First-principles data

Calculations on Ba1 Pd2 Sb2 [No. 123] with LDA (VWN) yield a calculated E_g of 0.00 eV. With HSE06 hybrid DFT, we obtain for a two-dimensional structure of S2 Se2 Sn1 V1 a calculated E_g of 0.00 eV. Calculations on O4 Sc1 Ta1 [No. 36] with DFT (PBEsol) yield a calculated E_g of 3.39 eV. With r2SCAN meta-GGA, we obtain for thortveitite-type Cd₂As₂O₇ [No. 12] a calculated E_g of 2.40 eV. Calculations on Hf3 O8 Zr1 [No. 1] (+4.5% shear strain between [010] and [001]) with HSE06@PBE yield a calculated E_g of 5.84 eV. Calculations on Re1 S1 Te1 [No. 187] (at 4 GPa) with DFT (PBE) yield a calculated E_g of 0.00 eV. With HSE06 hybrid DFT, we obtain for Na2 O11 Sb4 [No. 167] a calculated E_g of 2.77 eV. Calculations on Al2 P1 Sb1 [No. 115] (-1.2% uniaxial strain along [100]) with HSE06 hybrid DFT yield a calculated E_g of 1.14 eV. Calculations on InGa2AlO6 [Cm] (+1% biaxial strain in the (001) plane) with HSE06@PBE yield a calculated E_g of 3.99 eV. With DFT-LDA, we obtain for In1 Nb1 O6 Pb2 [No. 123] a calculated E_g of 0.75 eV. With HSE06 hybrid DFT, we obtain for quartz (SiO₂) [No. 152] a calculated E_g of 7.67 eV. Experiment gives it a band gap of 9.0 eV (quartz, approximate). Calculations on S3 Sn2 Te1 [No. 166] (+2% uniaxial strain along [11-20]) with HSE03 yield a calculated E_g of 0.47 eV. With r2SCAN meta-GGA, we obtain for Ni3 Pd1 Ru4 Si4 [No. 6] (+1% uniaxial strain along [010], other dimensions held) a calculated E_g of 0.00 eV. With HSE06 hybrid DFT, we obtain for Mg1 O2 Zn1 [No. 123] (+1% uniaxial strain along [100]) a calculated E_g of 3.58 eV. As measured, Mg0.5Zn0.5O (alloy) has a band gap of 4.5 eV (film). With GLLB-SC, we obtain for F6 Hg1 Pt1 [No. 166] a calculated E_g of 3.69 eV. Calculations on Ge1 Mo2 Si7 W2 [No. 99] (-1.2% biaxial strain in the (001) plane) with DFT (PBE) yield a calculated E_g of 0.00 eV. Calculations on a two-dimensional structure of Cl3 Ga4 N3 with HSE06@PBE yield a calculated E_g of 3.69 eV. With DFT-LDA, we obtain for Ge1 O8 Pb1 Si1 Sn1 [No. 3] a calculated E_g of 0.92 eV. With HSE06 hybrid DFT, we obtain for cubic perovskite KNiF₃ [No. 221] a calculated E_g of 6.24 eV. Experimentally, it has a band gap of 6.2 eV (cubic perovskite, approximate value). With GW (G0W0 from PBE), we obtain for FeSi-type RuSi [No. 198] (remark: doubtful: the step to a band edge, which was taken from another method's bands, may not hold here) a calculated E_g of 0.38 eV. When RuSi (P213) is measured, the band gap is 0.31 eV (activated resistivity). Calculations on hexagonal CdSe (-0.75% biaxial strain in the (0001) plane) with HSE06 hybrid DFT yield a calculated E_g of 1.62 eV. In the lab, unstrained CdSe (α, P63mc) shows a band gap of 1.74 eV (298 K). Calculations on Zn2SSe [P-4m2] with LAK yield a calculated E_g of 2.44 eV. Calculations on tetragonal perovskite BaTiO₃ with WC yield a calculated E_g of 1.73 eV. Experiment gives it a band gap of 3.26 eV (tetragonal, 298 K). With DFT-LDA, we obtain for Al2 Ga2 In3 P7 [No. 160] (+2.4% biaxial strain in the (10-10) plane) a calculated E_g of 0.64 eV.